Calculated properties

Within r²SCAN, Co2Cr (Cmcm) is found to have a maximum distance from Cr to its first-shell neighbors of 2.465 Å.
Within HSE12, CuRhCr2 (P4/mmm) is found to have an average volume per atom of 14.2 A^3/atom.
Al2CuAgS4 (I-42m) (external pressure of 10 GPa) was studied in HSE06 (remark: doubtful), where its electron band mass equals 0.46 m_e.
V2ZnO6 (C2) was studied in DD-r2SCANH (remark: doubtful: the cell's symmetry or starting geometry may have kept it from a lower structure), where its computed minimum vertical band gap equals 4.829 eV. In experiments on V2ZnO6 (C2/m), the smallest direct gap is 2.6 eV (powder, diffuse reflectance).
Ta2Na2Se3S (P3m1) was studied in MGGAC, where its electron band mass equals 0.51 m_e.
SnSrCs2GeTe4 (Cm) was studied in r²SCAN, where its electron band mass equals 0.35 m_e.
Within PBEsol, Ir3MoSi5 (P3m1) is found to have an elastic modulus C33 of 335.1 GPa, an elastic modulus C44 of 50.48 GPa, a ν (Hill average) of 0.375, a longitudinal wave speed c_L in a polycrystal of 5.458 km s⁻¹, a S-wave velocity of the polycrystalline material of 2.442 km s⁻¹ and a Debye temperature (elastic) of 328.1 K.
Within HSE12s, an ultrathin sheet of ordered SnSe0.5Te0.5 is found to have an electron affinity (EA) of 3.28 eV.